## GeSiSe3 (P2_1/c)
r²SCAN+D4 results
formation energy: -0.37 eV per atom

## LaAs5 (P2_1/m), (100) surface
DFT (r2SCAN) results
ionization energy: 4.14 eV

## monoclinic yttrium niobate
hybrid DFT (HSE06) results
theoretical least direct gap: 5.38 eV
theoretical band gap with spin-orbit coupling: 5.24 eV
experiment: band gap = 4.55 eV (monoclinic fergusonite, powder, UV-vis diffuse reflectance), band gap = 4.4 eV (transmittance)

## Ga2VO4 (P4_122)
hybrid DFT (HSE06) results
largest atomic moment: 2.16 μB
magnetisation: 0.00 T
lead of parallel spins over the best other order: -186 meV per magnetic atom

## CaY2O4 (Fd-3m), (111) surface
DFT (r2SCAN) results
surface energy: 1.55 J/m²

## Sc2Cu3 (Cmcm), (010) surface, sites: 1
RPA, on RPBE's structures results
adsorption energy of Cl in the RPA: -2.76 eV
adsorption energy of OH in the RPA: -2.38 eV
adsorption energy of Cl less that of OH in the RPA: -0.37 eV

## Ti3Se4 (P6_3/m), (10-10) surface, slab: large
DFT (r2SCAN) results
adsorption energy of H by r2SCAN: -1.23 eV

## CsCdBi (P4/nmm), (001) surface
RPBE results
remark: relaxed again to a c axis 7% longer than its try's
adsorption energy of CO by RPBE: -0.10 eV
adsorption energy of COOH by RPBE: 0.30 eV
adsorption energy of CO less that of COOH by RPBE: -0.40 eV